DFT results

With PET-OMat-S (machine-learned potential), we obtain for Zn2VAsO7 [C2/m] (C2/m chemical order, 100% hetero-pairs) a Voigt–Reuss–Hill shear modulus of 30.44 GPa, a VRH Young's modulus of 83.63 GPa, a largest normal-mode wavenumber at the simulation cell's Brillouin-zone center of 879.1 cm^-1, an energy relative to the Cm ordering of 4.324 meV atom⁻¹, a ν_VRH of 0.374 and a longitudinal sound speed in the polycrystalline material of 5.827 km s⁻¹.
With SevenNet-0 (machine-learned potential), we obtain for Pb4C3Ge [P-43m] a Voigt–Reuss–Hill shear modulus of 13.67 GPa, a VRH Young's modulus of 38.49 GPa, an elastic stiffness constant C11 of 85.61 GPa, an elastic stiffness constant C12 of 61.31 GPa and an elastic stiffness constant C44 of 14.80 GPa.
With MACE-MPA-0 (machine-learned potential), we obtain for InAlS3 [R32] a Voigt–Reuss–Hill shear modulus of 29.83 GPa, a VRH Young's modulus of 79.89 GPa, an elastic stiffness constant C11 of 129.9 GPa, an elastic stiffness constant C12 of 70.62 GPa, an elastic stiffness constant C13 of 52.61 GPa and an elastic stiffness constant C33 of 133.9 GPa.
With r2SCAN, we obtain for cubic GaAs a Voigt–Reuss–Hill shear modulus of 46.11 GPa, a VRH Young's modulus of 114.2 GPa, an elastic stiffness constant C11 of 116.0 GPa, an elastic stiffness constant C12 of 50.83 GPa and an elastic stiffness constant C44 of 58.21 GPa. Experiment gives GaAs (F-43m) a shear modulus of 46.6 GPa, a Young's modulus of 117 GPa, a C11 of 119 GPa (300 K), a C12 of 54 GPa (cubic, single crystal, 298 K, adiabatic) and a C44 of 59.4 GPa (at room temperature, on a single crystal).
Calculations on ScNiBi [F-43m] (cell parameters taken from YNiBi) with MACE-MPA-0 (machine-learned potential) yield a Voigt–Reuss–Hill shear modulus of 39.08 GPa, a VRH Young's modulus of 95.47 GPa, an elastic stiffness constant C11 of 110.2 GPa, an elastic stiffness constant C12 of 30.68 GPa, an elastic stiffness constant C44 of 38.64 GPa and a ν_VRH of 0.222.
Calculations on SrAgSeCl [P4/nmm] with PET-MAD-S 1.6 (machine-learned potential) yield a Voigt–Reuss–Hill shear modulus of 19.04 GPa, a VRH Young's modulus of 49.61 GPa, an elastic stiffness constant C11 of 77.27 GPa, an elastic stiffness constant C12 of 26.55 GPa, an elastic stiffness constant C13 of 29.67 GPa and an elastic stiffness constant C33 of 54.45 GPa.
Calculations on Ti2MoC2Si [P6_3mc] with PET-MAD-S 1.6 (machine-learned potential) yield a Voigt–Reuss–Hill shear modulus of 111.7 GPa, a VRH Young's modulus of 279.4 GPa, an elastic stiffness constant C11 of 307.4 GPa, an elastic stiffness constant C12 of 107.0 GPa, an elastic stiffness constant C13 of 140.8 GPa and an elastic stiffness constant C33 of 290.3 GPa.
Calculations on β-ThNi2P2 with SevenNet-l3i5 (machine-learned potential) yield a Voigt–Reuss–Hill shear modulus of 57.29 GPa, a VRH Young's modulus of 154.7 GPa, an elastic stiffness constant C11 of 247.4 GPa, an elastic stiffness constant C12 of 132.5 GPa, an elastic stiffness constant C13 of 136.1 GPa and an elastic stiffness constant C33 of 245.8 GPa.
With LDA, we obtain for HfSSe [P3m1] a Voigt–Reuss–Hill shear modulus of 32.01 GPa, a VRH Young's modulus of 77.46 GPa, an elastic stiffness constant C11 of 143.1 GPa, an elastic stiffness constant C12 of 28.78 GPa and an elastic stiffness constant C13 of 11.77 GPa.
With PBEsol, we obtain for Sc3C2F [P-3m1] a Voigt–Reuss–Hill shear modulus of 64.98 GPa, a VRH Young's modulus of 164.6 GPa, an elastic stiffness constant C11 of 275.3 GPa, an elastic stiffness constant C12 of 73.97 GPa and an elastic stiffness constant C13 of 51.04 GPa.
With PET-OMAD-S (machine-learned potential), we obtain for TaNbN2 [P2/m] a Voigt–Reuss–Hill shear modulus of 128.1 GPa, a VRH Young's modulus of 337.1 GPa, a ν_VRH of 0.316, a longitudinal sound speed in the polycrystalline material of 6.315 km s⁻¹, a polycrystalline shear wave velocity of 3.275 km s⁻¹ and a Debye temperature (elastic) of 498.5 K.
With PET-MAD-S 1.6 (machine-learned potential), we obtain for TiSiC2 [P3m1] a Voigt–Reuss–Hill shear modulus of 107.0 GPa, a VRH Young's modulus of 268.7 GPa, an elastic stiffness constant C11 of 359.9 GPa, an elastic stiffness constant C12 of 103.6 GPa, an elastic stiffness constant C13 of 80.79 GPa and an elastic stiffness constant C33 of 398.6 GPa.
With SevenNet-0+D3(BJ) (machine-learned potential), we obtain for La4LiGaO8 [C2/m] a Voigt–Reuss–Hill shear modulus of 59.05 GPa, a VRH Young's modulus of 150.5 GPa, a ν_VRH of 0.274, a longitudinal sound speed in the polycrystalline material of 5.302 km s⁻¹, a polycrystalline shear wave velocity of 2.957 km s⁻¹ and a Debye temperature (elastic) of 413.2 K.
Calculations on SiGe [P63/mmc] with MACE-MPA-0 (machine-learned potential) yield a Voigt–Reuss–Hill shear modulus of 21.51 GPa, a VRH Young's modulus of 59.01 GPa and a total-energy difference E − E_Pmm2 of 334.1 meV atom⁻¹.
Calculations on SrScGeH [P-6m2] with PBEsol yield a Voigt–Reuss–Hill shear modulus of 30.74 GPa, a VRH Young's modulus of 77.62 GPa, a ν_VRH of 0.263, a longitudinal sound speed in the polycrystalline material of 4.753 km s⁻¹, a polycrystalline shear wave velocity of 2.697 km s⁻¹ and a Debye temperature (elastic) of 327.5 K.
With PET-OMat-S (machine-learned potential), we obtain for MnCoB2 [Pmn2_1] a Voigt–Reuss–Hill shear modulus of 149.0 GPa and a VRH Young's modulus of 378.5 GPa.
With Stillinger-Weber (force field), we obtain for Cd5Se4Te [Imm2] a Voigt–Reuss–Hill shear modulus of 28.11 GPa, a VRH Young's modulus of 71.19 GPa, a ν_VRH of 0.266, a longitudinal sound speed in the polycrystalline material of 3.906 km s⁻¹, a polycrystalline shear wave velocity of 2.204 km s⁻¹ and a Debye temperature (elastic) of 238.0 K.
Calculations on L12 TiPt3 [Pm-3m] with EAM (force field) yield a Voigt–Reuss–Hill shear modulus of 47.57 GPa, a VRH Young's modulus of 133.1 GPa, an elastic stiffness constant C11 of 261.2 GPa, an elastic stiffness constant C12 of 199.1 GPa, an elastic stiffness constant C44 of 63.32 GPa and a ν_VRH of 0.399.
Calculations on YScN2 [Cm] with PET-OMat-S (machine-learned potential) yield a Voigt–Reuss–Hill shear modulus of 126.3 GPa, a VRH Young's modulus of 303.3 GPa, a largest normal-mode wavenumber at the simulation cell's Brillouin-zone center of 594.0 cm^-1, an energy relative to the C2/m ordering of -3.211 meV atom⁻¹, a ν_VRH of 0.200 and a longitudinal sound speed in the polycrystalline material of 8.123 km s⁻¹.
With PBEsol, we obtain for Ga5AlP5Sb [P3m1] a Voigt–Reuss–Hill shear modulus of 39.44 GPa, a VRH Young's modulus of 100.8 GPa, an elastic stiffness constant C11 of 126.1 GPa, an elastic stiffness constant C12 of 51.43 GPa, an elastic stiffness constant C13 of 41.77 GPa and an elastic stiffness constant C33 of 159.9 GPa.
With PET-OMat-S (machine-learned potential), we obtain for CaMg2Bi2 [P-3m1] a Voigt–Reuss–Hill shear modulus of 20.29 GPa, a VRH Young's modulus of 50.90 GPa, an elastic stiffness constant C11 of 64.62 GPa, an elastic stiffness constant C12 of 24.39 GPa, an elastic stiffness constant C13 of 19.77 GPa and an elastic stiffness constant C33 of 55.25 GPa.
With GFN1-xTB (tight binding), we obtain for Ge7Sn [Cm] a Voigt–Reuss–Hill shear modulus of 29.14 GPa, a VRH Young's modulus of 76.47 GPa, a ν_VRH of 0.312, an estimated Vickers hardness (empirical correlation) of 4.400 GPa, a longitudinal sound speed in the polycrystalline material of 4.544 km s⁻¹ and a polycrystalline shear wave velocity of 2.374 km s⁻¹.
Calculations on Y2ScGaN4 [R3m] with MACE-MPA-0 (machine-learned potential) yield a Voigt–Reuss–Hill shear modulus of 81.24 GPa, a VRH Young's modulus of 210.8 GPa, an elastic stiffness constant C11 of 302.6 GPa, an elastic stiffness constant C12 of 122.3 GPa, an elastic stiffness constant C13 of 93.19 GPa and an elastic stiffness constant C33 of 336.9 GPa.
Calculations on PbTi2SnO6 [P4/mmm] with MACE-MPA-0 (machine-learned potential) yield a Voigt–Reuss–Hill shear modulus of 86.24 GPa, a VRH Young's modulus of 223.3 GPa, an elastic stiffness constant C11 of 292.2 GPa, an elastic stiffness constant C12 of 125.5 GPa, an elastic stiffness constant C13 of 126.0 GPa and an elastic stiffness constant C33 of 293.0 GPa.
Calculations on In2GaPSb2 [I-4m2] with PET-OMAD-S (machine-learned potential) yield a Voigt–Reuss–Hill shear modulus of 25.02 GPa, a VRH Young's modulus of 64.37 GPa, an elastic stiffness constant C11 of 90.30 GPa, an elastic stiffness constant C12 of 21.30 GPa, an elastic stiffness constant C13 of 39.06 GPa and an elastic stiffness constant C33 of 72.31 GPa.
With PET-OMat-S (machine-learned potential), we obtain for TiCrAlC [P6_3mc] a Voigt–Reuss–Hill shear modulus of 108.6 GPa, a VRH Young's modulus of 259.1 GPa, an elastic stiffness constant C11 of 274.9 GPa, an elastic stiffness constant C12 of 55.96 GPa, an elastic stiffness constant C13 of 85.65 GPa and an elastic stiffness constant C33 of 262.2 GPa.
With GFN1-xTB (tight binding), we obtain for GeSi3 [P3m1] a Voigt–Reuss–Hill shear modulus of 41.07 GPa, a VRH Young's modulus of 105.4 GPa, an elastic stiffness constant C11 of 143.2 GPa, an elastic stiffness constant C12 of 55.23 GPa, an elastic stiffness constant C13 of 42.27 GPa and an elastic stiffness constant C33 of 162.1 GPa.
With PET-OMat-S (machine-learned potential), we obtain for Fe6PdSn4 [R-3m] a Voigt–Reuss–Hill shear modulus of 23.91 GPa, a VRH Young's modulus of 66.15 GPa, an elastic stiffness constant C11 of 139.2 GPa, an elastic stiffness constant C12 of 76.18 GPa, an elastic stiffness constant C13 of 59.51 GPa and an elastic stiffness constant C33 of 185.9 GPa.
Calculations on SnSSe [P3m1] (cell parameters taken from ZrSSe) with PBE+D3(BJ) yield a Voigt–Reuss–Hill shear modulus of 24.27 GPa, a VRH Young's modulus of 61.52 GPa, an elastic stiffness constant C11 of 130.2 GPa, an elastic stiffness constant C12 of 38.09 GPa and an elastic stiffness constant C13 of 20.46 GPa.
Calculations on Pt2Ni2GeSi3 [Pm] with PET-OMat-S (machine-learned potential) yield a Voigt–Reuss–Hill shear modulus of 62.37 GPa and a VRH Young's modulus of 165.2 GPa.
Calculations on Cs3Sr [Pm-3m] with MACE-MPA-0 (machine-learned potential) yield a Voigt–Reuss–Hill shear modulus of 1.75 GPa, a VRH Young's modulus of 4.46 GPa, an elastic stiffness constant C11 of 4.72 GPa, an elastic stiffness constant C12 of 2.58 GPa, an elastic stiffness constant C44 of 2.44 GPa and a ν_VRH of 0.274.
With GFN1-xTB (tight binding), we obtain for InGa5P6 [Cm] a Voigt–Reuss–Hill shear modulus of 37.13 GPa, a VRH Young's modulus of 94.88 GPa, a ν_VRH of 0.278, an estimated Vickers hardness (empirical correlation) of 5.607 GPa, a longitudinal sound speed in the polycrystalline material of 5.547 km s⁻¹ and a polycrystalline shear wave velocity of 3.078 km s⁻¹.